DFT results

Compound & Space group & System & measured & Theory & Remark & Result \\
\hline
TaSe2 & P-6m2 & Ga substituting for Ta (site 1 of 3), 25% Ga & - & r2SCAN+rVV10 & - & density of states within about 0.4 eV of the Fermi energy 0.622 states/eV per atom \\
BaPtBi3 & P1 & - & - & r²SCAN & - & density of states within about 0.4 eV of the Fermi energy 0.466 states/eV per atom \\
VW2TaS8 & P3m1 & - & - & PBEsol & - & density of states within about 0.4 eV of the Fermi energy 0.289 states/eV per atom; electron spin polarization in an energy window around EF -14.68 %; maximum spin magnetic moment on a single atom 1.038 Bohr magnetons \\
Sc4Ru3Si & P4/mmm & neutral ruthenium on the silicon site, periodic cell with 32 atoms & - & HSE06 & - & density of states within about 0.4 eV of the Fermi energy 0.424 states/eV per atom \\
LaMn12 & I4/mmm & neutral manganese vacancy (12-fold site), periodic cell with 26 atoms & - & BEEF-vdW & doubtful & density of states within about 0.4 eV of the Fermi energy 1.330 states/eV per atom; electron spin polarization in an energy window around EF -3.15 %; net spin magnetisation per cell 5.527 Bohr magnetons; maximum spin magnetic moment on a single atom 1.805 Bohr magnetons \\
Zr4ZnGa & P4/mcc & neutral zirconium on the zinc site, periodic cell with 24 atoms & - & TM & doubtful: the average over energy may be far from the value at the Fermi level itself, and can even change the other way & density of states within about 0.4 eV of the Fermi energy 1.060 states/eV per atom \\
ZrFeNi4 & F-43m & - & - & AM05 & - & density of states within about 0.4 eV of the Fermi energy 1.179 states/eV per atom; electron spin polarization in an energy window around EF -58.65 %; maximum spin magnetic moment on a single atom 2.806 Bohr magnetons \\
CrFeAs & P-62m & - & ordered moment = 1.11 μB (single crystal, for Cr, 2.5 K, single-crystal neutron diffraction) & optPBE-vdW & not the ground state & density of states within about 0.4 eV of the Fermi energy 1.033 states/eV per atom; electron spin polarization in an energy window around EF 22.08 %; maximum spin magnetic moment on a single atom 1.933 Bohr magnetons \\
Ca3Mg2Ag & P4/mmm & - & - & vdW-DF-cx & - & density of states within about 0.4 eV of the Fermi energy 0.749 states/eV per atom \\
Ba3Pd7In2 & C2/m & lead dopant on an indium site, substituted fraction x = 1/6 & - & HSE06 & - & density of states within about 0.4 eV of the Fermi energy 0.336 states/eV per atom \\
auricupride (AuCu3) & - & lead dopant on a gold site, substituted fraction x = 1/8 & - & r²SCAN & - & density of states within about 0.4 eV of the Fermi energy 0.278 states/eV per atom \\
RuRh4Pt7 & P-3m1 & copper dopant on a platinum site (site 1 of 4), 14.3% Cu doping & - & HSEsol+SOC & - & density of states within about 0.4 eV of the Fermi energy 1.001 states/eV per atom \\
Au6AgSn & P-6m2 & - & - & vdW-DF2 & - & density of states within about 0.4 eV of the Fermi energy 0.266 states/eV per atom \\
Pd2SnSe3 & P-3 & neutral Pd vacancy (next to 4 Se and 2 Sn), 36-atom cell & - & LDA & - & density of states within about 0.4 eV of the Fermi energy 0.432 states/eV per atom \\
La8Sb5S3 & R-3m & - & - & HSE06 & - & density of states within about 0.4 eV of the Fermi energy 0.310 states/eV per atom; G_Hill 37.38 GPa; VRH Young's modulus 93.83 GPa; stiffness matrix element C11 110.4 GPa; stiffness matrix element C12 34.11 GPa; stiffness matrix element C13 47.59 GPa \\
FeIrRhPd & P4mm & - & - & SCAN & - & density of states within about 0.4 eV of the Fermi energy 0.944 states/eV per atom; maximum spin magnetic moment on a single atom 3.213 Bohr magnetons \\
Pd3Ag2Al & C2/m & - & - & PBEsol & - & density of states within about 0.4 eV of the Fermi energy 0.264 states/eV per atom \\
G-phase MnAl12 & - & antimony dopant on a manganese site, substituted fraction x = 1/4 & - & PBEsol & - & density of states within about 0.4 eV of the Fermi energy 0.398 states/eV per atom \\
rock-salt HfN & Fm-3m & Cd substituting for Hf, 3.7% Cd & - & LAK & - & density of states within about 0.4 eV of the Fermi energy 0.262 states/eV per atom \\
Nb5S2 & I4/mmm & neutral Nb vacancy (4-fold site), 35-atom cell & - & PBEsol & - & density of states within about 0.4 eV of the Fermi energy 0.683 states/eV per atom \\
TaRh & Pmma & (001) surface, 14.3 Å film & - & r²SCAN & - & density of states within about 0.4 eV of the Fermi energy 0.856 states/eV per atom \\
UFe2P2 & I4/mmm & ruthenium dopant on an iron site, substituted fraction x = 1/10 & - & PBEsol & - & density of states within about 0.4 eV of the Fermi energy 1.474 states/eV per atom; electron spin polarization in an energy window around EF 11.69 %; net spin magnetisation per cell 1.588 Bohr magnetons; maximum spin magnetic moment on a single atom 0.645 Bohr magnetons \\
1T-SiTe2 & P-3m1 & - & - & r2SCAN+rVV10 & doubtful & density of states within about 0.4 eV of the Fermi energy 0.351 states/eV per atom \\
La5As4Sb & Immm & - & - & optB88-vdW & - & density of states within about 0.4 eV of the Fermi energy 0.173 states/eV per atom \\